Compound, Space group, System, Method, Remark, Mean atomic volume [Å³ per atom], experiment
Pt₃Cd, No. 166, -, MS-PBEl, -, 16, -
NbPt2, Immm, -, DFT (r2SCAN), -, 16, volume = 15.60 Å³/atom (diffraction)
ScPdCuGe₂, No. 119, biaxially strained by -3.6% in the (001) plane, DFT (r2SCAN), -, 16, -
BaCdSn, No. 63, -, DFT (r2SCAN), -, 34, -
ordered SrSe₀.₂₅S₀.₇₅, No. 221, -, PET-OMat-S (machine-learned potential), -, 29, -
Nb₂Pd, No. 140, biaxially strained by -1.6% in the (001) plane, hybrid DFT (HSE06), -, 17, -
BaHfIrAl, No. 216, -, DFT (r2SCAN), -, 20, -
Ag₃Sb, No. 59, biaxially strained by +0.75% in the (010) plane, MS0, -, 19, unstrained Ag3Sb (Pmmn): volume = 19.03 Å³/atom (diffraction)
Cd₄Zn₂Se₅Te, No. 156, -, N12, -, 27, -
ordered In₀.₂Sc₀.₂Ga₀.₂Al₀.₄N, No. 8, -, r2SCAN+D3(BJ), -, 12, -
NiPdAu₂Sn₈, No. 139, -, DFT (r2SCAN), -, 23, -
Hf₆NiGa₂, No. 189, -, hybrid DFT (HSE06), -, 19, -
Ba₂ScRuO₆, No. 225, -, rSCAN, not the ground state, 13, -
Na2In2OSe3, C2, -, r2SCAN+D4, -, 25, -
ordered Sn₀.₂₅Si₀.₂₅Ge₀.₅, No. 25, -, DFT (r2SCAN), -, 25, -
MgHfIrAl, No. 216, -, mBEEF, -, 16, -
CuAg₂C₃N₃S₃, No. 8, -, DFT (r2SCAN), -, 21, -
zinc-blende cadmium(II) oxide, -, -, PBEsol+D3, -, 16, CdO (Fm-3m): volume = 12.95 Å³/atom (diffraction)
M'-yttrium tantalate, No. 13, biaxially strained by -1% in the (010) plane, r2SCAN+SOC, -, 12, unstrained YTaO4 (P2/c): volume = 12.21 Å³/atom (diffraction)
Cd₂ZnSTe₂, No. 8, -, PET-OMAD-S (machine-learned potential), -, 29, -
bismuth(III) oxide, No. 43, -, DFT (LDA), -, 23, Bi2O3 (P-421c): volume = 16.91 Å³/atom (diffraction)
In₃AlP₃Bi, No. 8, -, r2SCAN+D3(BJ), -, 27, -
Ca₂AuZn₂, No. 71, -, DFT (r2SCAN), -, 22, -
Ti₄RhAu₃, No. 139, -, SevenNet-0 (machine-learned potential), -, 17, -
MgIr₃, No. 44, P = 3 GPa, PET-OMat-S (machine-learned potential), -, 15, -
ordered Sn₀.₂₅Si₀.₃₇₅Ge₀.₃₇₅, No. 6, -, GFN1-xTB (tight binding), -, 25, -
YCuZn, No. 63, -, DFT (r2SCAN), -, 18, -
rock-salt InN, Fm-3m, +3% uniaxial strain along [110], MS-B86bl, -, 13, unstrained InN (P63mc): volume = 15.39 Å³/atom (diffraction)
In₂Al₃N₄Sb, No. 8, -, DFT-PBEsol, -, 15, -
YRuSi, No. 187, -, DFT-PBEsol, -, 19, -
MgZnPbSnS₄, No. 10, -, CHGNet 0.3.0 (machine-learned potential), -, 21, -
3R-niobium diselenide, -, -, optPBE-vdW, -, 23, volume = 21.62 Å³/atom (diffraction)